CuBa2Fe2N3 in C2/c, no. 15; r2SCAN; largest single-site spin moment (m_max) 2.829 μB
C7H3ClN2O2 in P-1, no. 2, +0.8% uniaxial strain along [010]; rVV10; cell volume per atom 12 Å³ per atom [experiment: unstrained C7H3ClN2O2 (P-1): volume = 12.91 Å³/atom (294 K, diffraction)]
Sc5Ga3N8 in Cmm2; r2SCAN; orientationally averaged effective hole mass (harmonic average) 0.478 m0; E − E(P2/m ordering) -1.527 meV/atom
V2Mn3Al in Cmmm; PBEsol+DMFT; max. long-lived d moment (PM state) 1.087 μB; largest equal-time local magnetic moment of any d shell 2.282 μB; quasiparticle mass enhancement factor m*/m_b 2.182
Mn3Al4 in Immm, no. 71; MACE-MPA-0 (machine-learned potential) (remark: without LO-TO splitting); maximum zone-center phonon frequency (no LO-TO splitting) 426 cm⁻¹
ordered FeSbSe0.75S0.25 in P1, no. 1, at 5 GPa; PET-OMAD-S (machine-learned potential); cell volume per atom 16 Å³ per atom
BaCuTiH6 in F-43m, -1% uniaxial strain along [111]; PBEsol; density of states within about 0.2 eV of the Fermi energy 0.766 states/eV per atom; spin polarisation of the electronic states near the Fermi level 89.89 %; largest single-site spin moment (m_max) 0.817 μB; strain-induced change in total energy -0.864 meV/atom; σ_uniaxial (tensile > 0) 0.158 GPa
Pb2ZnGe2O7 in P-421m, no. 113, at 3 GPa; HSE06; calculated minimum vertical band gap 3.439 eV; 50th-percentile optical transition energy 8.790 eV
Ru5Ir2Si2Ge2 in P3m1, no. 156; PET-OMat-S (machine-learned potential); shear modulus (VRH average) 39.34 GPa; VRH-averaged elastic modulus E 110.8 GPa; C11 307.2 GPa; C12 219.4 GPa; C13 157.7 GPa; C33 209.1 GPa
Ag3CuS2 in I41/a, -0.8% biaxial strain in the (001) plane; PBEsol (remark: doubtful); orientationally averaged effective hole mass (harmonic average) 0.545 m0
RbInI4O12 in C2, no. 5; PBEsol+D3(BJ) (remark: doubtful: it includes the strain energy of another functional's geometry); formation enthalpy -0.7 eV atom⁻¹
Sr2BaPBi in P4/mmm, no. 123; r2SCAN; formation enthalpy -1.1 eV atom⁻¹